Calculated properties

crystal, space group, system, observed, functional, remark, result
InGaPSb, Pmm2, -, -, GGA-PBE, -, volume 28.1 Å³ per atom
BiInSb2Te6, R3m, at 0.5 GPa, -, PBE+D3(BJ), -, dilatation ΔV/V -1.255 %
Cd5Hg2SeTe6, Imm2, +3% biaxial strain in the (001) plane, -, GGA-PBE, doubtful: the gap is so narrow that the bands may be crossed or inverted, calculated minimum vertical band gap 0.038 eV
ordered Cd0.25Zn0.75O, Cm, +0.75% biaxial strain in the (001) plane, -, SevenNet-l3i5 (machine-learned potential), -, volume 13.6 Å³ per atom
Bi2FeAlO6, Pmm2, +2% biaxial strain in the (001) plane, -, revPBE, not the ground state, net magnetic moment μ 0.50 μB/atom
HSnPO3, -, "two-dimensional (2D) nanosheet, +1.5% uniaxial strain in its plane, at right angles to a shortest lattice vector", -, HSE06@PBE, -, calculated E_g 5.26 eV
Ti4C3, R3m, +2% uniaxial strain along [0001], -, MEAM (force field), doubtful: it relaxed to a cell whose proportions differ from the given one's by over 8%, "strain energy per atom 4.195 meV/atom; uniaxial stress (+ tensile, − compressive) 5.551 GPa"
willemite-II silicon nitride, -, at 16 GPa, Si3N4 (P63/m) at ambient pressure: highest zone-centre phonon = 1047 cm⁻¹ (Raman), WC, without LO-TO splitting, top zone-centre optical mode 990 1/cm
Ti2TaCu6Pt3, Pmm2, -, -, r²SCAN, -, volume 13.9 Å³ per atom
TiMoS4, P-6m2, on the lattice of ZrMoS4, -, PBE+D3(BJ), -, mean nearest-neighbour (NN) spacing 2.444 Å; Ti-site bond length averaged over the 6 nearest neighbours 2.441 Å
Ti3Fe5, Im-3m, "-3% biaxial strain in the (001) plane, other dimensions held", -, GGA-PBEsol, -, calculated E_g 0.00 eV
Pt2CoRuSi4, Pm, -, -, PET-OMat-S (machine-learned potential), -, volume 14.1 Å³ per atom
ordered Ga0.5Al0.5P, R3m, -, -, r2SCAN+rVV10, doubtful: it includes the strain energy of another functional's geometry, ΔH_f -0.62 eV/atom
zinc-blende AlP, F-43m, "+2.4% biaxial strain in the (110) plane, other dimensions held", "unstrained AlP (zincblende, F-43m): smallest direct gap = 3.62 eV (298 K)", GGA-PBE, -, calculated minimum vertical band gap 2.537 eV
Ni2AuSn, Cmcm, -2.4% biaxial strain in the (001) plane, -, GGA-PBEsol, -, calculated E_g 0.00 eV
Pb5CdTe6, C2/m, +4.5% uniaxial strain along [010], -, GFN1-xTB (tight binding), -, "strain energy per atom 8.987 meV/atom; uniaxial stress (+ tensile, − compressive) 2.247 GPa"